Q: What does r²SCAN give for Cs4Ag2Te3 (Fmm2)?
A: The formation energy per atom is -0.9 eV per atom.

Task: estimate the r²SCAN result for B₂NU₂ (R3̄m).
Answer: net spin moment 0.0 μB/atom

Q: What does PBE+U give for thortveitite-type Mn₂O₇V₂?
A: The volume per atom is 13 Å³/atom.
When it is measured, the volume is 12.85 Å³/atom (diffraction).

Task: estimate the r2SCAN+rVV10 result for MgSe₄SnTl₂ (P4₂/mcm).
Answer: formation energy per atom -0.7 eV per atom

Q: What does r2SCAN+rVV10 give for ClCrS (I4₁md)?
A: The maximum magnetic moment on an individual atom is 2.79 μ_B and the magnetization is 0.60 T.

Q: What does HSE06 give for KF (Pm-3m)?
A: The formation energy per atom is -2.7 eV per atom.
When KF (rock-salt, Fm-3m) is measured, the formation enthalpy is -134.46 kcal/mol.

Task: estimate the PBEsol+DMFT at 600 K, paramagnetic result for KO₃Ru (Pm3̄m) (double counting: following, kelvin: 600).
Answer: paramagnetic DMFT band gap 0.0 eV, DMFT mass enhancement 1.7, Sommerfeld coefficient γ per formula unit from DMFT 14.8 mJ/(mol K²), maximum single-axis long-lived local moment of the paramagnetic phase from DMFT 0.8 μ_B and largest equal-time local moment ⟨m_z²⟩^(1/2) from dynamical mean-field theory (DMFT) 1.81 μ_B

Q: What does PBE give for NaNbB4 (P6/mmm)?
A: The crystallographic density Dx is 4.23 g/cm³, the E_compound − E_competing phases is 15 meV atom⁻¹, the cohesive energy is 5.88 eV per atom and the total density of states (TDOS) at EF is 0.06 per eV per atom.

Q: What does r²SCAN give for LaV2B6 (Immm)?
A: The net spin moment is 0.0 μB/atom.

Task: estimate the r2SCANh result for IMg₂P₃ (C2/c).
Answer: volume per atom 24 Å³/atom

Task: estimate the r²SCAN result for Cs₂GaP₄Zn₃ (C222).
Answer: theoretical energy gap 0.0 eV

Q: What does r²SCAN give for Ga₂Rh₃Y (P6/mmm)?
A: The volume per atom is 17 Å³/atom.

Q: What does HSE06 give for O₁₀Ra₂RbTa₃ (Amm2)?
A: The theoretical smallest valence-to-conduction band separation at the same k-point is 3.84 eV, the theoretical fundamental gap including spin–orbit effects is 3.38 eV, the crystallographic density Dx is 8.64 g/cm³ and the E_compound − E_competing phases is 37 meV atom⁻¹.

Task: estimate the r²SCAN result for F₁₃K₃Mn₄ (I4/mmm).
Answer: volume per atom 13 Å³/atom

Q: What does r2SCAN+rVV10 give for V(OH)Cl·2H₂O (Cm)?
A: The formation energy per atom is -1.3 eV per atom.

Q: What does r²SCAN give for P₂Ru₂Sr (I4/mmm)?
A: The formation energy per atom is -1.0 eV per atom.

Task: estimate the PBE result for Na3YBr6 (C2/m).
Answer: formation energy per atom -1.7 eV per atom

Task: estimate the r²SCAN result for Ir₂P₂Sr (P3₁21).
Answer: crystallographic density Dx 9.55 g/cm³, E_compound − E_competing phases -101 meV atom⁻¹ and cohesive energy 5.59 eV per atom

Q: What does r2SCAN+rVV10 give for Ni₃O₈Sr₂ (R3̄m)?
A: The formation energy per atom is -1.6 eV per atom.

Task: estimate the PBE result for B₆Be (Fm3̄m).
Answer: theoretical energy gap 0.0 eV

Task: estimate the r²SCAN result for As₃Hg₂Li₅Se₁₂ (I4̄).
Answer: E_compound − E_competing phases 38 meV atom⁻¹

Q: What does r2SCAN+rVV10 give for Al₂RaTe₄ (P4/nbm)?
A: The net spin moment is 0.0 μB/atom.

Q: What does r²SCAN give for Li₂MnO₆Os (R3)?
A: The volume per atom is 9 Å³/atom.

Q: What does r2SCAN+rVV10 give for AsF₅ (I4/m)?
A: The net spin moment is 0.0 μB/atom.